Calculated properties

According to DFT-PBEsol, NdGaO3 [Pnma] has a cell volume per atom of 11 Å³/atom. Experimentally, NdGaO3 (Pnma) has a volume of 11.44 Å³/atom (diffraction). According to DFT-PBEsol, In2AgAu3Sn3 [P3m1, trigonal] (+4.5% shear deformation between [11-20] and [0001]) has a calculated bandgap energy of 0.0 eV. According to DD-RSH-CAM, CuAlSiTe4 [I-4] has a calculated lowest direct band-gap energy E_dir of 2.282 eV. At the DFT-PBEsol level, Sr2Pt6Si [C2/m, monoclinic] shows a lowest zone-center optical phonon frequency (negative if imaginary) of 63.44 1/cm. At the rSCAN level, VHfCN [R3m, rhombohedral] shows a density of states N(E) averaged over approximately E_F ± 0.2 eV of 0.425 states/eV per atom and an average electron speed at the Fermi level of 4.179 10⁵ m/s. At the DFT-HSE06 level, Rb2TeCl4Br2 [I4/mmm] (on the lattice of Cs2TeCl4Br2) shows a calculated bandgap energy of 3.1 eV. At the WC level, YZn2O6 [P-31m] (on the lattice of YMn2O6) (remark: doubtful: the cells may be in different spin or electronic states, so their differences needn't come from the stated change) shows a density of states N(E) averaged over approximately E_F ± 0.2 eV of 1.277 states/eV per atom. According to SCAN, NbIr [P4/mmm] (+1% uniaxial strain along [001]) has a calculated bandgap energy of 0.0 eV. Experiment gives unstrained NbIr (phase not stated) a band gap of 0 eV (a metal, no gap).